DFT results

According to DFT-HSE06, VZnAs<sub>2</sub>O<sub>7</sub> [P2<sub>1</sub>/c] has a magnitude of the largest V magnetic moment within atomic spheres of 0.72 μ_B.

According to DFT-HSE06, FeP<sub>2</sub>O<sub>6</sub> [C2/c] has a magnitude of the largest Fe magnetic moment within atomic spheres of 3.48 μ_B.

According to DFT-HSE06, cesium manganese bromide (CsMnBr<sub>3</sub>) [P6<sub>3</sub>/mmc] has a magnitude of the largest Mn magnetic moment within atomic spheres of 4.54 μ_B. When it is measured, the ordered moment is 3.3 μB (for Mn, neutron diffraction).

According to DFT-HSE06, FeMgF<sub>5</sub> [C2/c] has a magnitude of the largest Fe magnetic moment within atomic spheres of 4.10 μ_B and a magnitude of the largest F magnetic moment within atomic spheres of 0.10 μ_B.